Comparing methods with experiment: Poisson's ratio

### fcc Pd
| source | value | notes |
|---|---|---|
| r2SCAN | 0.396 | calculated |
| PBE | 0.382 | calculated |
| PW91 | 0.386 | calculated |
| LDA | 0.386 | calculated |
| PBEsol | 0.381 | calculated |
| measured | 0.39 | polycrystal, 295 K |
| measured | 0.375 | - |
| measured | 0.3893 | 298 K, quasi-isotropic |

### cubic diamond (C)
| source | value | notes |
|---|---|---|
| LDA | 0.082 | calculated |
| PBE0 | 0.072 | calculated |
| PBE | 0.073 | calculated |
| r2SCAN | 0.068 | calculated |
| PBEsol | 0.079 | calculated |
| measured | 0.069 | diamond |
| measured | 0.068 | diamond, treated as isotropic solid |
| measured | 0.07 | diamond, CVD |

### wurtzite AlN (P63mc)
| source | value | notes |
|---|---|---|
| PBE | 0.241 | calculated |
| HSE06 | 0.244 | calculated |
| LDA | 0.25 | calculated |
| r2SCAN | 0.239 | calculated |
| PBEsol | 0.253 | calculated |
| measured | 0.24 | ceramic |
| measured | 0.23 | wurtzite, ceramic |
| measured | 0.25 | ceramic, 298 K |

### α-AlPO4
| source | value | notes |
|---|---|---|
| r2SCAN | 0.12 | calculated |
| measured | 0.09 | α-quartz type, 298 K, Hill average from single-crystal constants, ultrasonic pulse |

### Co2SiO4 (Pnma)
| source | value | notes |
|---|---|---|
| r2SCAN | 0.318 | calculated |
| LDA | 0.349 | calculated |
| PBEsol | 0.337 | calculated |
| PBE0 | 0.307 | calculated |
| r2SCAN0 | 0.317 | calculated |
| measured | 0.317 | 300 K, isotropic aggregate average, from elastic constants |
| measured | 0.316 | olivine, single crystal, 298 K, Hill average of single-crystal constants, resonance |

### Ta (Im-3m)
| source | value | notes |
|---|---|---|
| PBE | 0.349 | calculated |
| r2SCAN | 0.352 | calculated |
| PBEsol | 0.349 | calculated |
| LDA | 0.354 | calculated |
| HSE06 | 0.348 | calculated |
| measured | 0.35 | annealed |
| measured | 0.342 | bcc, 298 K |
| measured | 0.34 | bcc, 298 K |

### cryolite (Na3AlF6)
| source | value | notes |
|---|---|---|
| r2SCAN | 0.27 | calculated |
| measured | 0.24 | polycrystal, 99.5% dense, resonance frequency |

### Mo5SiB2 (I4/mcm)
| source | value | notes |
|---|---|---|
| r2SCAN | 0.27 | calculated |
| measured | 0.27 | single crystal, isotropic average of single-crystal elastic constants |

### monoclinic ZrO2 (P21/c)
| source | value | notes |
|---|---|---|
| r2SCAN+D3 | 0.274 | calculated |
| PBE | 0.302 | calculated |
| LDA | 0.262 | calculated |
| r2SCAN | 0.29 | calculated |
| SCAN | 0.288 | calculated |
| measured | 0.3 | monoclinic, ceramic |

### C40 VSi2
| source | value | notes |
|---|---|---|
| PBE | 0.169 | calculated |
| PBEsol | 0.172 | calculated |
| LDA | 0.168 | calculated |
| r2SCAN | 0.16 | calculated |
| PET-OMAD-S (machine-learned potential) | 0.19 | calculated |
| measured | 0.158 | single crystal, Hill average of measured single-crystal elastic constants |
| measured | 0.167 | - |

### zinc-blende HgSe (F-43m)
| source | value | notes |
|---|---|---|
| PBE0 | 0.356 | calculated |
| PBE | 0.353 | calculated |
| r2SCAN | 0.374 | calculated |
| MS2 | 0.378 | calculated |
| LDA | 0.381 | calculated |
| measured | 0.361 | isotropic average of measured elastic constants |

### hexagonal WC (P-6m2)
| source | value | notes |
|---|---|---|
| PBE | 0.204 | calculated |
| HSE06 | 0.198 | calculated |
| PET-OMAD-S (machine-learned potential) | 0.218 | calculated |
| r2SCAN | 0.205 | calculated |
| LDA | 0.211 | calculated |
| measured | 0.22 | hexagonal |
| measured | 0.21 | ceramic, typical value |
| measured | 0.23 | α-WC |

### zinc-blende ZnSe (F-43m)
| source | value | notes |
|---|---|---|
| HSE06 | 0.295 | calculated |
| PBEsol | 0.308 | calculated |
| LDA | 0.31 | calculated |
| PBE0 | 0.296 | calculated |
| r2SCAN | 0.298 | calculated |
| measured | 0.28 | sphalerite, CVD material |
| measured | 0.29 | - |
| measured | 0.306 | polycrystal, ultrasonic pulse-echo overlap |
| measured | 0.298 | isotropic average of measured elastic constants |

### bromargyrite (AgBr)
| source | value | notes |
|---|---|---|
| r2SCAN | 0.398 | calculated |
| PBE | 0.397 | calculated |
| LDA | 0.408 | calculated |
| PBEsol | 0.406 | calculated |
| PBE0 | 0.388 | calculated |
| measured | 0.399 | - |

### coesite (SiO2)
| source | value | notes |
|---|---|---|
| r2SCAN | 0.25 | calculated |
| measured | 0.274 | coesite, 298 K, isotropic aggregate average from single-crystal elastic constants |
| measured | 0.271 | coesite, single crystal, 298 K, Hill average from single-crystal constants, Brillouin scattering |

### bcc W
| source | value | notes |
|---|---|---|
| PBE | 0.29 | calculated |
| HSE06 | 0.277 | calculated |
| LDA | 0.296 | calculated |
| PBE0 | 0.266 | calculated |
| revPBE | 0.289 | calculated |
| measured | 0.28201 | 298 K |
| measured | 0.28 | bulk |
| measured | 0.284 | bcc, 293 K |